Simulation summary

We ran DFT-HSE06 on AlH3 (space group Cmcm) and found that its calculated largest spacing between adjacent energy levels near the Fermi level is 4.254 eV and its calculated HOMO-LUMO gap is 4.254 eV. Measurements on AlH3 (R-3c) find an optical gap of 3.72 eV (powder, UV-vis diffuse reflectance absorption edge). When HfPdCuIn (space group F-43m) is calculated with DFT-r2SCAN, the mean density of states in a window of roughly ±0.2 eV centred on E_F is 0.362 states/eV per atom and the Fermi velocity averaged over the Fermi surface is 5.494 10⁵ m/s. When titanium-site tungsten (site 4 of 5) in Ti5VC2N4 (space group #8) (substitution level 1/15) is calculated with DFT-r2SCAN, the lattice constant a is 9.958 Å, the lattice constant b is 3.006 Å, the length of lattice vector c is 8.475 Å, the average nearest-neighbor distance at the 6-coordinate dopant site is 2.129 Å and the relative change in mean atomic volume is 0.338 %. When neutral mercury on the cadmium site (next to 3 Se and 1 Te) in Cd2HgSeTe2 (space group #156) (36-atom cell, chemical potentials of the pure elements) is calculated with MACE-MPA-0 (machine-learned potential), the defect formation enthalpy ΔH_f is 0.78 eV. When Sr4TiRuO8 (space group Cmmm) is calculated with DFT-PBEsol, the magnetic moment per atom is 0.14 Bohr magnetons per atom. When Y2ScIrGa3Ge2 (space group #38) is calculated with r²SCAN+SOC, the mean density of states in a window of roughly ±0.4 eV centred on E_F is 0.285 states/eV per atom. When manganese-site tungsten in Heusler MnCo2Si (space group #225) (substitution level 1/8) is calculated with PBEsol+DMFT, the largest screened d-shell local moment in the paramagnetic phase is 3.329 μB and the largest instantaneous d-shell magnetic moment is 3.523 μB. We ran MACE-MPA-0 (machine-learned potential) on sodium lithium platinum oxide (Na3LiPtO4) (space group #8) and found that its highest Gamma-point phonon wavenumber of the calculated cell is 602.9 1/cm and its mixing enthalpy with respect to I4/m Li4PtO4 and I4/m Na4PtO4 is 16.25 meV per atom. We ran DFT-r2SCAN on the intermetallic Mg2LaAu4Zn (11-20) surface (space group #166) (slab thickness = 4.5 Å) and found that its E_surf is 0.91 J/m2. When the (010) face of gallium aluminum arsenide (Ga2Al3As5) (space group #8) (slab thickness = 6.0 Å) is calculated with DFT-HSE06, the IP is 5.68 eV. We ran DFT-r2SCAN on yttrium disilicate (space group #96) and found that its elastic modulus C33 is 318.8 GPa, its elastic modulus C44 is 47.46 GPa, its ν_H is 0.304, its aggregate compressional wave velocity V_P is 7.685 km/s, its transverse acoustic velocity v_T in polycrystalline form is 4.078 km/s and its θ_D from the mean sound velocity is 589.8 K. Experimentally, Y2Si2O7 (C2/m) has a Poisson's ratio of 0.32. We ran DFT-HSE06 on the (010) surface of Be2CdSe3 (space group Fdd2) (17.4 Å film) and found that its calculated direct band gap is 3.345 eV. We ran DFT-PBEsol on Li3Ta2NbCo3Al3 (space group #44) and found that its bulk modulus B_0 is 161 GPa. We ran PBE0 on copper-site cobalt (site 2 of 2) in copper nickel tin oxide (Cu2NiSnO4) (space group #10) (12.5% Co doping) and found that its calculated largest spacing between adjacent energy levels near the Fermi level is 1.806 eV, its calculated HOMO-LUMO gap is 1.806 eV, its M_tot per cell is 10 μB and its maximum spin magnetic moment on a single atom is 2.003 μB. We ran DFT-r2SCAN on vanadium molybdenum fluoride (VMoF6) (space group #148) and found that its maximum spin magnetic moment on a single atom is 1.925 μB. We ran r²SCAN+SOC on the intermetallic Y2Pt2In3 (001) surface (space group #12) (slab thickness = 13.6 Å) and found that its mean density of states in a window of roughly ±0.2 eV centred on E_F is 0.565 states/eV per atom.